Simulation summary

Experimentally, CdSe (F-43m) has a band gap of 1.7 eV (zincblende, 300 K). According to HSE06@PBE, zinc-blende CdSe (No. 216) has a calculated band gap of 1.37 eV.
In experiments on unstrained La2O3 (P-3m1), the band gap is 6.0 eV (approximate). At the DFT-PBE level, hexagonal La2O3 (under biaxial strain of -2.4% in the (0001) plane) shows a calculated band gap of 3.77 eV.
Experimentally, ZnO (F-43m) has a band gap of 3.27 eV (zinc blende). At the GW (G0W0@PBE) level, cubic ZnO (No. 216) shows a calculated band gap of 1.91 eV.
At the rSCAN level, delafossite CuAlO2 (No. 166) shows a calculated band gap of 2.27 eV.
When CdZnSe2 (alloy, F-43m) is measured, the band gap is 2.1 eV (experimental value quoted from Adachi's 2009 compilation). At the PBE0 level, tetragonal CdZnSe2 (No. 115) shows a calculated band gap of 2.29 eV.
According to GW (G0W0@PBE), rhombohedral AlBP2 (No. 160) has a calculated band gap of 1.18 eV.
According to HSE06@PBE, orthorhombic SiS2 (No. 72) (under biaxial strain of +1.2% in the (100) plane) has a calculated band gap of 3.70 eV.
At the GW (G0W0@PBE) level, Nowotny–Juza LiMgAs shows a calculated band gap of 2.03 eV.
According to DFT-PBEsol, hexagonal LuAuGe (No. 186) (fixed LaAuGe cell) has a calculated band gap of 0.00 eV.
At the WC level, CaHgO2 (R-3m) shows a calculated band gap of 2.23 eV.
According to SCAN, cubic Li2PtCl6 (No. 225) has a calculated band gap of 1.95 eV.
Experimentally, TiN (Fm-3m) has a band gap of 0 eV (rock-salt (B1), a metal, no gap). According to RPBE, TiN has a calculated band gap of 0.00 eV.
According to GW (G0W0@PBE), tetragonal AlBAs2 (No. 115) has a calculated band gap of 1.26 eV.
Experiment gives RbF (Fm-3m) a band gap of 10.3 eV (NaCl structure). According to GW (G0W0@PBE), B1 RbF has a calculated band gap of 9.01 eV.
At the HSEsol level, trigonal CdHgSeTe (No. 156) shows a calculated band gap of 0.00 eV.
According to WC, half-Heusler TiCoSb (No. 216) (under biaxial strain of -1.2% in the (001) plane) has a calculated band gap of 1.09 eV.